DFT results

According to r2SCAN, Ba2CePtO6 in Fm-3m, cubic has a static dielectric constant of 20.9.
At the HSE06 + SOC level, p-type carriers in BeSnAsP in Cc, monoclinic shows a Seebeck coefficient at 300 K (doping 1e+18 per cm³) of 367 μV/K, a Seebeck coefficient at 300 K (doping 1e+19 per cm³) of 192 μV/K, a Seebeck coefficient at 300 K (doping 1e+20 per cm³) of 92 μV/K and a Seebeck coefficient at 300 K (doping 1e+21 per cm³) of 35 μV/K.
At the r2SCAN level, ZnCrO4 in Cmcm, orthorhombic (at T = 300 K) shows a frequency below which heat is carried in 100 nm grains (50%) of 86 cm-1 and a frequency below which heat is carried in 100 nm grains (90%) of 214 cm-1.
At the r2SCAN level, dolomite-type SrSn(BO3)2 in R-3 shows a rms displacement along one axis at 298 K (Sr) of 0.087 Å, a rms displacement along one axis at 298 K (Sn) of 0.066 Å, a rms displacement along one axis at 298 K (B) of 0.076 Å and a rms displacement along one axis at 298 K (O) of 0.091 Å.
According to r2SCAN + SOC, p-type carriers in SrHf(AsO4)2 in C2/m, monoclinic has a highest power factor over relaxation time (300 K) of 14 ×10¹⁰ W/(m K² s), a highest power factor over relaxation time (600 K) of 21 ×10¹⁰ W/(m K² s) and a highest power factor over relaxation time (900 K) of 24 ×10¹⁰ W/(m K² s).
At the r2SCAN level, Sr5Nb5O17 in Pnnm (remark: has imaginary modes; may be too low, without LO-TO splitting) shows a highest phonon frequency of 852 cm-1.
According to r2SCAN + SOC, electrons in the conduction band of KPF6 in R-3, rhombohedral has a Seebeck coefficient at 300 K (doping 1e+18 per cm³) of -429 μV/K, a Seebeck coefficient at 300 K (doping 1e+19 per cm³) of -237 μV/K and a Seebeck coefficient at 300 K (doping 1e+20 per cm³) of -82 μV/K.
According to r2SCAN, Cs3(B12H12)Cl in R-3m (at 300 K) has a frequency below which heat is carried (50%) of 27 cm-1 and a frequency below which heat is carried (90%) of 62 cm-1.
According to r2SCAN, SrCa2N2 in P-3m1, trigonal (at T = 300 K) has a frequency below which heat is carried in 100 nm grains (50%) of 122 cm-1 and a frequency below which heat is carried in 100 nm grains (90%) of 341 cm-1.
At the HSE06 + SOC level, electrons in the conduction band of Y6MoO12 in R-3, rhombohedral (remark: The electrons are so heavy that they may hop rather than move in bands, which the calculation assumes) shows a Seebeck coefficient at 900 K (doping 1e+18 per cm³) of -803 μV/K, a Seebeck coefficient at 900 K (doping 1e+19 per cm³) of -604 μV/K, a Seebeck coefficient at 900 K (doping 1e+20 per cm³) of -406 μV/K and a Seebeck coefficient at 900 K (doping 1e+21 per cm³) of -205 μV/K.
According to r2SCAN+U, MnGe2O6 in P4_2/mnm, tetragonal (at T = 300 K) has a lattice thermal conductivity within one 100 nm grain (a) of 18 W/(m K), a lattice thermal conductivity within one 100 nm grain (b) of 18 W/(m K) and a lattice thermal conductivity within one 100 nm grain (c) of 22 W/(m K).
According to r2SCAN, NaZn13-type BaCu13 has a highest phonon frequency of 255 cm-1, a mean phonon frequency of 155 cm-1, a Debye temperature of the mean phonon frequency of 298 K, a widest phonon gap of 13 cm-1, a zero point energy of 28.9 meV/atom and an isochoric specific heat at 298 K of 0.344 J/(g K). Measurements on BaCu13 (Fm-3c) find a Debye temperature of 307 K (cubic NaZn13 type, calorimetric, low-temperature specific heat).